First-principles data

Cu4SrAs2 in R-3m by rev-vdW-DF2 -> volume 17.0 Å³/atom [observed: volume = 17.08 Å³/atom (diffraction)]
CaO2 in Cmcm, +3% (001) biaxial strain by DFT (PBEsol) -> E(ε) − E(0) 9.810 meV per atom, mean in-plane stress σ_∥ (positive = tensile) 3.812 GPa
W3MoO6 in R3 by hybrid DFT (HSE06) -> theoretical energy band gap 0.00 eV
CuNi2Si in I4/mmm by SCAN (remark: doubtful: it includes the strain energy of another functional's geometry) -> heat of formation -0.36 eV atom⁻¹
HgCdMg2Se4 in Pm by DFT (PBEsol) (remark: without LO-TO splitting) -> highest-frequency Γ mode without LO–TO splitting 294 cm⁻¹
InGaAsBi in P-4m2 by DFT (PBEsol) -> C33 69.21 GPa, C44 24.60 GPa, Poisson's ratio (Voigt–Reuss–Hill average) 0.313, longitudinal sound speed in the polycrystalline material 3.384 km/s, isotropic aggregate V_S 1.766 km/s, θ_D from the mean sound velocity 189.7 K
Pb2Sb2O4BrCl in Amm2 by BEEF-vdW -> volume 20.7 Å³/atom
BeCdSi2P4 in I-4 by DFT (PBEsol) -> heat of formation -0.25 eV atom⁻¹
In3AlS6 in R3 by MS-PBEl -> heat of formation -0.61 eV atom⁻¹
CuMgP in P6_3mc by hybrid DFT (HSE06) (remark: doubtful: it includes the strain energy of another functional's geometry) -> E − E(F-43m) 17.32 meV per atom
SnCaO2S in P4mm by hybrid DFT (HSE06) (remark: doubtful: it includes the strain energy of another functional's geometry) -> heat of formation -1.95 eV atom⁻¹
PtNiZn2Y2Ge4 in C222 by DFT (PBEsol) -> volume 17.0 Å³/atom
Gd2Ni2Si5Ge in Amm2 by DFT (PBEsol) -> bulk modulus B 120 GPa
VMo in Imma by hybrid DFT (HSE06) -> heat of formation -0.15 eV atom⁻¹
Ca3AgSn2 in P4/mmm by DFT (r2SCAN) -> theoretical energy band gap 0.00 eV
GaMoO4F in P4/nmm by DFT (PBEsol) -> bulk modulus B 101 GPa